First-principles data

According to PET-MAD-S 1.6 (machine-learned potential), ordered Hf0.5Zr0.25Ti0.25N [R-3m, No. 166] (remark: without LO-TO splitting) has a highest Γ-point phonon frequency of 547 cm-1.
At the vdW-DF level, the point defect Si_Al (site 4 of 6) in Al6AgNiRu2 [C2, No. 5] (site fraction 1/18) (remark: doubtful: it includes the strain energy of another functional's geometry) shows a substitution energy of 1.36 eV.
At the DFT (r2SCAN) level, a (11-20)-oriented PdNaO6I surface [P312, No. 149] (thickness t = 5.1 Å) shows a calculated Eg of 0.18 eV.
At the DFT-PBEsol level, a (100)-oriented SnScBa surface [P4/nmm, No. 129] (thickness t = 7.4 Å) shows a work function of 3.10 eV.
According to optB88-vdW, Al substituting for Li (site 1 of 3) in Li7TaO6 [R3] (1 in 14) (remark: doubtful: it includes the strain energy of another functional's geometry) has a substitution energy of 3.52 eV.
According to DFT (LDA), the point defect N_i× in Ti5Si3O [P63/mcm, No. 193] (36-atom supercell) has a density of electronic states g(E) within roughly 0.4 eV on either side of the Fermi level of 0.530 states/eV per atom.
According to DFT (r2SCAN), a (100) film of Au3SbBi2 (about 14 Å thick ({11-20} on the underlying hexagonal axes)) has a work function of 4.26 eV.
At the hybrid DFT (HSE06) level, the point defect v_V× (14-fold site) in Al2V6C [Immm, No. 71] (36-atom supercell) shows a density of electronic states g(E) within roughly 0.4 eV on either side of the Fermi level of 0.437 states/eV per atom.
At the PET-OMat-S (machine-learned potential) level, a (110)-oriented La5As4S surface [I4/mmm, No. 139] (thickness t = 9.1 Å) shows a surface energy γ of 0.58 J m⁻².
At the v2-sregTM level, a (10-10)-oriented GaIn2As2Sb surface [P-3m1, No. 164] (thickness t = 13.6 Å) shows a work function of 4.59 eV.
According to MS0, the point defect Te_i× in ordered Cd0.25Zn0.75S0.75Te0.25 [Cm, No. 8] (32-atom supercell) has a calculated largest eigenvalue gap in the neighborhood of the Fermi level of 0.804 eV and a calculated energy of the lowest unoccupied state relative to the highest occupied state of 0.804 eV.
At the r²SCAN+rVV10+SOC level, Pb substituting for In (6-fold site) in In2BiSe4 [Imma] (1 in 8) (remark: doubtful: it includes the strain energy of another functional's geometry) shows a substitution energy of 0.00 eV.
At the SevenNet-0 (machine-learned potential) level, the point defect Cd_In in InZnLaCa [F-43m, No. 216] (site fraction 1/8) shows a substitution energy of 0.31 eV.
At the DFT (LDA) level, PbSnGeBr6 [P312, No. 149] shows a formation energy from the elements of -1.00 eV atom⁻¹.
According to hybrid DFT (HSE06), the point defect V_Hg× (site 3 of 3) in ordered Hg0.375Zn0.625S [Pm, No. 6] (32 atoms per supercell, pure elements as reference) (remark: doubtful: it includes the strain energy of another functional's geometry) has a formation energy E_f of 3.34 eV.
According to DFT (r2SCAN), the point defect Si_i× in V2LaSi2C [P4/mmm, No. 123] (24 atoms per supercell, pure elements as reference) has a formation energy E_f of 4.37 eV.
At the HISS level, the point defect S_Se in Sb3Se2 [R-3m, No. 166] (site fraction 1/14) shows a density of electronic states g(E) within roughly 0.4 eV on either side of the Fermi level of 0.429 states/eV per atom.
According to DFT-PBEsol, a neutral Mo-on-Hf antisite in HfMoN2 [P-6m2] (32-atom cell) has a density of electronic states g(E) within roughly 0.4 eV on either side of the Fermi level of 0.483 states/eV per atom.
According to optB88-vdW, the (100) surface of HfAuN [I4/mmm] (7.7 Å film) (remark: doubtful) has a density of electronic states g(E) within roughly 0.2 eV on either side of the Fermi level of 0.369 states/eV per atom.
At the hybrid DFT (HSE06) level, CuLaMgP2 [P3m1, No. 156] shows an a of 4.159 angstrom, a unit-cell parameter c of 6.890 angstrom, a volumetric mass density of 4.646 g/cm3, an average nearest-neighbor distance of 2.587 angstrom and a shortest interatomic distance of 2.485 angstrom.
According to DFT-PBEsol, Au3LiNaKP2 [R3m, No. 160] (remark: doubtful: the cell and its end members may not have kept one structure) has a formation energy referenced to the R-3m phases of KNa2Au3P2 and KLi2Au3P2 of 4.948 meV per atom.
At the GAM level, a (100)-oriented In2Pd4Ca surface [I4/mcm, No. 140] (thickness t = 7.9 Å) (remark: doubtful) shows a density of electronic states g(E) within roughly 0.2 eV on either side of the Fermi level of 0.439 states/eV per atom.
According to hybrid DFT (HSE06), the point defect V_As× (site 6 of 6) in Ga5In2As6Sb [Imm2, No. 44] (28-atom supercell) (remark: doubtful) has a total magnetization of the cell of 0.250 Bohr magnetons and a largest single-site spin moment (m_max) of 0.102 Bohr magnetons.
According to hybrid DFT (HSE06), the point defect V_N× (next to 1 Ta and 5 Zr) in TaZr3N2 [Cmcm, No. 63] (24-atom supercell) has a density of electronic states g(E) within roughly 0.4 eV on either side of the Fermi level of 0.387 states/eV per atom.
At the mBJ level, the point defect Nb_Mg in post-perovskite MgGeO3 (site fraction 1/6) (remark: doubtful: the moment doesn't fit the electron count, so bands are partly filled on this k-mesh) shows a calculated largest eigenvalue gap in the neighborhood of the Fermi level of 3.205 eV and a calculated energy of the lowest unoccupied state relative to the highest occupied state of 0.000 eV. Measurements on undoped MgGeO3 (Pbca) find an optical gap of 5.68 eV (polycrystal, 295 K, diffuse reflectance).
At the DFT (LDA) level, HfFeCo4 [F-43m] shows a density of electronic states g(E) within roughly 0.4 eV on either side of the Fermi level of 1.360 states/eV per atom, a spin polarization near the Fermi level of -57.74 % and a largest single-site spin moment (m_max) of 2.676 Bohr magnetons.
According to DFT (r2SCAN), Ni2VGe [P21/m, No. 11] has an a of 5.048 angstrom, a cell length b of 3.780 angstrom, a unit-cell parameter c of 5.217 angstrom, a volumetric mass density of 8.325 g/cm3, an average nearest-neighbor distance of 2.390 angstrom and a cell angle beta (conventional cell) of 105.1 degrees.
At the RPA@PBEsol level, OsFe2ZrB2 [Cmmm, No. 65] (remark: doubtful: it includes the strain energy of another functional's geometry) shows a formation energy referenced to the P6/mmm phases of ZrFe3B2 and ZrOs3B2 of -21.37 meV per atom.
At the DFT (LDA) level, the point defect Pb_Sb (4-fold site) in ordered BaCu2As0.5Sb1.5 [C222, No. 21] (site fraction 1/9) shows a density of electronic states g(E) within roughly 0.4 eV on either side of the Fermi level of 0.340 states/eV per atom.
According to optPBE-vdW, a (001)-oriented CuAg2Co2 surface [C2/m, No. 12] (thickness t = 16.6 Å) has a density of electronic states g(E) within roughly 0.2 eV on either side of the Fermi level of 1.160 states/eV per atom, a spin polarization near the Fermi level of -72.80 % and a largest single-site spin moment (m_max) of 1.683 Bohr magnetons.
At the DFT (r2SCAN) level, Ac2O3 [P-3m1] shows an a of 4.095 angstrom and a unit-cell parameter c of 6.314 angstrom. Experimentally, Ac2O3 (P-3m1) has a = 4.07, c = 6.29 Å (hexagonal La2O3 type, X-ray diffraction).
At the SCAN+rVV10 level, the point defect Pt_Pd in Al4Pd4Ca3 [I-42m, No. 121] (site fraction 1/12) (remark: doubtful: it includes the strain energy of another functional's geometry) shows a substitution energy of -0.90 eV.